First-principles data

* Nd₂S₃ (space group P-3m1): DFT (PBEsol) density 5.412 g/cm³, mean distance to the nearest neighbour 2.766 Å, lattice constant a 4.454 Å, lattice constant c 6.870 Å, mean distance from the S site to its first shell of neighbours 2.861 Å [measured: Nd2S3 (orthorhombic, Pnma): density 5.46 g/cm³ (298 K)]
* TaTiCN (space group R3m): DFT (PBEsol) density 10.34 g/cm³, mean distance to the nearest neighbour 2.150 Å, lattice constant a 3.067 Å, lattice constant c 15.07 Å, mean distance from the Ti site to its 6 nearest neighbours 2.156 Å
* CuCl (space group I41/amd): DFT (PBEsol) density 4.067 g/cm³, mean distance to the nearest neighbour 2.125 Å, lattice constant a 6.050 Å, mean distance from the Cu site to its 2 nearest neighbours 2.125 Å [measured: CuCl (phase not stated): density 4.14 g/cm³ (cubic crystals)]
* Au₂BiScO₄ (space group P-3m1): DFT (r2SCAN) density 9.255 g/cm³, mean distance to the nearest neighbour 2.089 Å, lattice constant a 3.440 Å, lattice constant c 12.46 Å, mean distance from the Sc site to its 6 nearest neighbours 2.186 Å
* Zr4S2Se3Te3 (space group P3m1): r2SCAN+rVV10 density 5.372 g/cm³, mean distance to the nearest neighbour 2.717 Å, lattice constant a 3.746 Å, lattice constant c 26.67 Å, mean distance from the Zr site to its first shell of neighbours 2.733 Å
* SrCaPI (space group P4/mmm): DFT (PBEsol) density 3.953 g/cm³, mean distance to the nearest neighbour 3.059 Å, lattice constant a 4.428 Å, lattice constant c 6.118 Å, mean distance from the I site to its 6 nearest neighbours 3.107 Å
* Co₅Ag₆Ir (space group P3m1): DFT (PBE) density 10.64 g/cm³, mean distance to the nearest neighbour 2.624 Å, lattice constant a 2.738 Å, lattice constant c 27.26 Å, mean distance from the Ir site to its 12 nearest neighbours 2.825 Å
* B2 YAu (space group Pm-3m): DFT (PBEsol) density 10.60 g/cm³, mean distance to the nearest neighbour 3.076 Å, lattice constant a 3.551 Å, mean distance from the Au site to its 8 nearest neighbours 3.076 Å [measured: a = 3.559 Å (diffraction)]
* PbSnP₂ (space group P3m1): PBE+D3(BJ) density 5.324 g/cm³, mean distance to the nearest neighbour 2.564 Å, lattice constant a 4.006 Å, lattice constant c 8.706 Å, mean distance from the Sn site to its 4 nearest neighbours 2.553 Å
* HfSnS₄ (space group Cmmm): DFT (PBE) density 5.014 g/cm³, mean distance to the nearest neighbour 2.526 Å, lattice constant a 8.568 Å, lattice constant b 8.720 Å, lattice constant c 3.771 Å, shortest distance from Sn to another atom 2.536 Å
* MoNi₃ (space group Pmmn): DFT (PBEsol) density 9.886 g/cm³, mean distance to the nearest neighbour 2.476 Å, lattice constant a 4.179 Å, lattice constant b 4.965 Å, lattice constant c 4.405 Å, mean distance from the Mo site to its 12 nearest neighbours 2.532 Å [measured: a = 5.06 Å (oP8, on the paper's own axes)]
* La₂ScAlO₆ (space group R-3): DFT (PBEsol) density 6.218 g/cm³, mean distance to the nearest neighbour 2.024 Å, lattice constant a 5.556 Å, lattice constant c 13.36 Å, mean distance from the La site to its 6 nearest neighbours 2.562 Å
* GaAl₂P₃ (space group Imm2): DFT (PBE) density 2.870 g/cm³, mean distance to the nearest neighbour 2.384 Å, lattice constant a 3.896 Å, lattice constant b 11.69 Å, lattice constant c 5.505 Å, mean distance from the P site to its 4 nearest neighbours 2.385 Å
* NaSr₂TaS₆ (space group Fm-3m): DFT (PBEsol) density 4.037 g/cm³, mean distance to the nearest neighbour 2.614 Å, lattice constant a 9.797 Å, mean distance from the Ta site to its 6 nearest neighbours 2.385 Å
* ordered Ta₀.₂₅Nb₀.₇₅Te₂ (space group P2/m): PBE+D3(BJ) density 7.989 g/cm³, mean distance to the nearest neighbour 2.789 Å, lattice constant a 6.239 Å, lattice constant b 3.596 Å, lattice constant c 13.86 Å, β of the conventional cell 98.41 °
* ordered Zr₀.₇₅Hf₀.₂₅S₂ (space group P-4m2): DFT (PBEsol) density 4.920 g/cm³, mean distance to the nearest neighbour 2.531 Å, lattice constant a 4.357 Å, lattice constant c 12.60 Å, mean distance from the S site to its 2 nearest neighbours 2.531 Å
* Ta₂Si₄C₃Ge₃ (space group P3m1): rev-vdW-DF2 density 6.948 g/cm³, mean distance to the nearest neighbour 2.105 Å, lattice constant a 3.088 Å, lattice constant c 21.08 Å, mean distance from the Ta site to its first shell of neighbours 2.865 Å
* GeHfO4 (space group P63mc): DFT (r2SCAN) density 3.474 g/cm³, mean distance to the nearest neighbour 1.766 Å, lattice constant a 5.974 Å, lattice constant c 9.748 Å, mean distance from the Hf site to its 4 nearest neighbours 1.922 Å
* CuAlO₂ (space group P4/mmm): PBE+D3(BJ) density 4.847 g/cm³, mean distance to the nearest neighbour 1.958 Å, lattice constant a 3.610 Å, lattice constant c 3.221 Å, mean distance from the Al site to its 4 nearest neighbours 1.805 Å [measured: CuAlO2 (rhombohedral, R-3m): density 5.104 g/cm³ (X-ray)]
* Cs2LiInCl6 (space group Fm-3m): DFT (PBEsol) density 3.733 g/cm³, mean distance to the nearest neighbour 2.748 Å, lattice constant a 10.22 Å, mean distance from the In site to its 6 nearest neighbours 2.524 Å
* InLiSe (space group P4/mmm): DFT (PBEsol) density 4.539 g/cm³, mean distance to the nearest neighbour 2.638 Å, lattice constant a 3.681 Å, lattice constant c 5.420 Å, mean distance from the Se site to its 6 nearest neighbours 2.638 Å
* rutile WO2 (space group P42/mnm): DFT (LDA) density 11.03 g/cm³, lattice constant a 4.939 Å, lattice constant c 2.665 Å, mean distance from the W site to its 6 nearest neighbours 2.008 Å [measured: WO2 (MoO2 type, monoclinic, P21/c): density 10.82 g/cm³ (X-ray)]
* ordered Ge₀.₂₅Sn₀.₇₅O₂ (space group P-4m2): DFT (PBE) density 5.756 g/cm³, mean distance to the nearest neighbour 2.009 Å, lattice constant a 3.989 Å, lattice constant c 10.10 Å, mean distance from the Sn site to its 4 nearest neighbours 2.064 Å
* InB₂As₃ (space group P-6m2): PBE+D3(BJ) density 5.464 g/cm³, mean distance to the nearest neighbour 2.172 Å, lattice constant a 3.411 Å, lattice constant c 21.79 Å, mean distance from the In site to its first shell of neighbours 2.286 Å
* MnCoB₂ (space group P2₁/m): DFT (PBEsol) density 7.156 g/cm³, mean distance to the nearest neighbour 1.954 Å, lattice constant a 3.976 Å, lattice constant b 3.011 Å, lattice constant c 5.252 Å, β of the conventional cell 90.61 °
* SnO (space group Fm-3m): DFT (PBEsol) density 7.032 g/cm³, mean distance to the nearest neighbour 2.515 Å, lattice constant a 5.030 Å, mean distance from the O site to its 6 nearest neighbours 2.515 Å [measured: SnO (cubic or tetragonal): density 6.446 g/cm³]
* In3Al2Sb5 (space group Imm2): DFT (r2SCAN) density 5.102 g/cm³, mean distance to the nearest neighbour 2.733 Å, lattice constant a 4.528 Å, lattice constant b 22.65 Å, lattice constant c 6.393 Å, mean distance from the In site to its 4 nearest neighbours 2.824 Å
* elpasolite Rb₂KGaF₆: DFT (PBE) density 3.630 g/cm³, mean distance to the nearest neighbour 2.243 Å, lattice constant a 8.965 Å, mean distance from the Ga site to its 6 nearest neighbours 1.929 Å [measured: a = 8.807 Å (cubic Fm-3m)]
* ZrTaSi4 (space group Pmma): DFT (LDA) density 6.967 g/cm³, mean distance to the nearest neighbour 2.531 Å, lattice constant a 3.619 Å, lattice constant b 3.582 Å, lattice constant c 14.14 Å, mean distance from the Zr site to its 10 nearest neighbours 2.758 Å
* ordered Al₁.₅Ga₀.₅O₃ (space group R3): DFT (PBEsol) density 4.623 g/cm³, mean distance to the nearest neighbour 1.874 Å, lattice constant a 4.835 Å, lattice constant c 13.13 Å, mean distance from the Al site to its 6 nearest neighbours 1.922 Å
* Ga₃Al₃PAs₅ (space group P3m1): DFT (PBE) density 4.156 g/cm³, mean distance to the nearest neighbour 2.456 Å, lattice constant a 4.021 Å, lattice constant c 19.85 Å, mean distance from the Ga site to its 4 nearest neighbours 2.472 Å
* TiSSe (space group C2/m): PBE+D3(BJ) density 4.537 g/cm³, mean distance to the nearest neighbour 2.452 Å, lattice constant a 12.86 Å, lattice constant b 3.411 Å, lattice constant c 5.919 Å, β of the conventional cell 116.4 °